Computed values

crystal  space group  case  method  remark  mean atomic volume [Å³ per atom]  expt.
RhRu4Ni3  P2/m  -  r²SCAN  -  12.6  -
beta-lithium orthotantalate  C2/c  -1% axial strain in the [100] direction  MACE-MPA-0 (machine-learned potential)  -  9.7  unstrained Li3TaO4 (C2/c): volume = 9.39 Å³/atom (diffraction)
K3Rb3H4Cl2  C2  -  HSE  -  28.8  -
In3TiSn2O6  C2/m  C2/m configuration, 67% heteroatomic pairs  r²SCAN  -  15.2  -
TaNi3  Pmmn  -0.5% biaxial strain parallel to (001)  GGA-PBEsol  -  11.8  unstrained TaNi3 (Pmmn): volume = 12.34 Å³/atom (diffraction)
Ba2FePbO6  Fm-3m  -  r²SCAN  not the ground state  13.9  -
Sc2SnTeSe4  P1  -  GGA-PBEsol  -  30.4  -
BaIn2O4  R-3m  -  r2SCAN+D3(BJ)  -  17.1  BaIn2O4 (P21/c): volume = 14.68 Å³/atom (diffraction)
Ga5C3N  P6_3mc  -  PET-MAD-S 1.6+D3(BJ) (machine-learned potential)  -  12.1  -
Zn6S5Se  P31m  -  GGA-PBEsol  -  19.7  -
Na2TiFCl4  P4/mmm  -  GGA-PBEsol  -  22.5  -
Sr3Ta2TiO9  P-3m1  -0.8% axial strain in the [11-20] direction  SevenNet-l3i5 (machine-learned potential)  -  13.1  -